Computed values

With r2SCAN+U, we obtain for W3O8 (space group Cmmm, #65) an electrons per atom (filled shells, W 5d) of 3.1, a band centre from the Fermi level (filled shells, W 5d) of -6.05 eV, an electrons per atom (filled shells, O 2p) of 4.9 and a band centre from the Fermi level (filled shells, O 2p) of -5.28 eV. With r²SCAN, we obtain for monoclinic AgSCN a quadrupole coupling size (N) of 1.67 MHz, a highest NQR line (N) of 1.41 MHz, a field gradient Vzz (S) of 20.1 ×10²¹ V/m², a field gradient's asymmetry (S) of 0.45, a quadrupole coupling size (S) of 33.8 MHz and a highest NQR line (S) of 17.5 MHz. With r²SCAN, we obtain for SrCe(PO4)2 (space group C2/m) a formation energy of -3.01 eV/atom. With r2SCAN+rVV10, we obtain for C5H9Cl4FeN2 (space group P21, #4) a hole mass (along b) of 3.2 m_e and a hole mass (at 3° from a) of 32 m_e. With r²SCAN, we obtain for Hf3Rh2CuZn3 (space group P-62m) a reflectance (450 nm) of 54 %, a reflectance (550 nm) of 50 %, a reflectance (633 nm) of 52 % and a reflectance (650 nm) of 53 %. Calculations on Mg2Cu4Ga3 (space group Cmce) with r²SCAN yield a states at the Fermi level per eV per atom of its element (Cu 3d) of 0.10, a states at the Fermi level per eV per atom of its element (Ga 4s) of 0.089 and a states at the Fermi level per eV per atom of its element (Ga 4p) of 0.48. With r²SCAN, we obtain for VPt5P (space group P4/mmm) a reflectance (450 nm) of 61 %, a reflectance (550 nm) of 57 %, a reflectance (633 nm) of 56 % and a reflectance (650 nm) of 56 %. With r2SCAN+rVV10 shifted to the HSE06 gap, we obtain for RbYPuBr6 (space group P-31c, #163) a refractive index at long wavelengths of 1.91, an electronic permittivity of 3.63, a refractive index at 589 nm of 1.48, a birefringence at long wavelengths of 0.204, a birefringence at 589 nm of 0.467 and an onset of direct absorption at 1 per μm of 1.68 eV. With r²SCAN, we obtain for Ba4RhSn (space group C2/c) a net magnetic moment of 0.15 μB/atom. Calculations on MoNi2Si3 (space group Pmc21, #26) with r²SCAN yield an electrons per atom (filled shells, Mo 4d) of 5.7, a band centre from the Fermi level (filled shells, Mo 4d) of -2.82 eV, an electrons per atom (filled shells, Ni 3d) of 8.9, a band centre from the Fermi level (filled shells, Ni 3d) of -2.71 eV, an electrons per atom (filled shells, Si 3p) of 2.8 and a band centre from the Fermi level (filled shells, Si 3p) of -4.17 eV. Calculations on SrPd5Sb2 (space group Immm, #71) with r²SCAN yield a mean Bader basin volume (Sr) of 19.1 Å³, a mean Bader basin volume (Pd) of 19.9 Å³ and a mean Bader basin volume (Sb) of 21.4 Å³. With r²SCAN, we obtain for K2ZrGe2O7 (space group C2/c, #15) a volume of 14.5 Å³/atom. In the lab, K2ZrGe2O7 (C2/c) shows a volume of 14.42 Å³/atom (diffraction). With r²SCAN, we obtain for Ir3PdSn4 (space group P2/m, #10) a shear modulus of 54.2 GPa, a Young's modulus of 146 GPa, a Poisson ratio of 0.34, a density of 12.3 g/cm³, a hydrostatic bulk modulus of 154 GPa and a universal anisotropy index of 1.7. With r2SCAN+rVV10, we obtain for Rb3Sc3HfSe8 (space group R-3m) a formation energy of -1.82 eV/atom. Calculations on Ba4YCu3O9 (space group Pm-3n, #223) with r²SCAN yield a permittivity at 633 nm (ε1) of 2.5 and a permittivity at 633 nm (ε2) of 0.90. Calculations on Sn3TeSe3 (space group P21/m, #11) with r2SCAN+rVV10 yield an elastic constant (C44) of 11.1 GPa, an elastic constant (C55) of 8.3 GPa, an elastic constant (C66) of 21.8 GPa, an elastic constant (C15) of 2.2 GPa, an elastic constant (C25) of 1.8 GPa and an elastic constant (C35) of 6.4 GPa.